DFT results

GeSr₂ (Fm3̄m), -1.5% uniaxial deformation along [111] / SevenNet-0 (machine-learned potential) / mean atomic volume 37.4 A^3/atom; vs expt.: unstrained GeSr2 (Pnma): volume 33.67 Å³/atom (diffraction)
rutile O₂Ru, under biaxial strain of +3% in the (110) plane / LDA / mean atomic volume 10.5 A^3/atom; vs expt.: unstrained O2Ru (P42/mnm): volume 10.46 Å³/atom (diffraction)
Cs₂Se₄TlV (I4̄2m), -0.75% uniaxial deformation along [110] / r²SCANh / mean atomic volume 36.0 A^3/atom
CaInLa₂N (P4/mmm) / PET-OMat-S (machine-learned potential) / mean atomic volume 26.3 A^3/atom
Ca₂O₄Si (Fddd) / PBE0+SOC / mean atomic volume 13.2 A^3/atom; vs expt.: Ca2O4Si (P21/c): volume 12.33 Å³/atom (diffraction)
Zr2NbIr (Ama2) / r2SCAN / mean atomic volume 18.8 A^3/atom
Cu₂GeSSe₂ (Cmc2₁) / r2SCAN / mean atomic volume 20.4 A^3/atom
ordered Sn₀.₅Ge₀.₅O (P4mm) / r²SCAN+rVV10 / mean atomic volume 15.3 A^3/atom
AlGa₂N₃ (I4̄m2), under 10 GPa pressure / PET-OMAD-S (machine-learned potential) / mean atomic volume 10.6 A^3/atom
ScGeTe3 (P-31m) / rVV10 / mean atomic volume 31.8 A^3/atom
Ge₂Ni₃Pt (P4mm) / LDA / mean atomic volume 12.6 A^3/atom
AsSSn₂ (R3̄m), -3.6% uniaxial deformation along [112̄0] / HISS / mean atomic volume 23.3 A^3/atom
InO (I4/mmm) / r2SCAN / mean atomic volume 18.3 A^3/atom
ordered Sc₀.₇₅Al₀.₂₅N (C2/m), under biaxial strain of -0.75% in the (001) plane / r2SCAN / mean atomic volume 10.6 A^3/atom
Br₄ORbV (C2) / SOGGA / mean atomic volume 27.8 A^3/atom
CdHfZn (I4mm) / r²SCAN+rVV10 / mean atomic volume 18.3 A^3/atom
CuSiY (P6̄2m) / PET-OMat-S (machine-learned potential) / mean atomic volume 18.1 A^3/atom; vs expt.: CuSiY (P63/mmc): volume 18.49 Å³/atom (diffraction)
HfSe₆TiZr (P312) / BEEF-vdW / mean atomic volume 26.6 A^3/atom
Al₂As₂BP (P3m1), under 3 GPa pressure / PBEsol / mean atomic volume 18.4 A^3/atom
NbRu2Al (Fm-3m) / AM05 / mean atomic volume 14.4 A^3/atom; vs expt.: volume 14.43 Å³/atom (diffraction)
PbTi2SnO6 (Amm2) / OFR2 / mean atomic volume 13.1 A^3/atom
AgLiMoO₄ (I4̄) / BEEF-vdW / mean atomic volume 16.8 A^3/atom
RbKCd2Cl4Br2 (I4/mmm) / LDA / mean atomic volume 28.3 A^3/atom
Br₃SbSr₃ (Pm3̄m) / r2SCAN / mean atomic volume 38.1 A^3/atom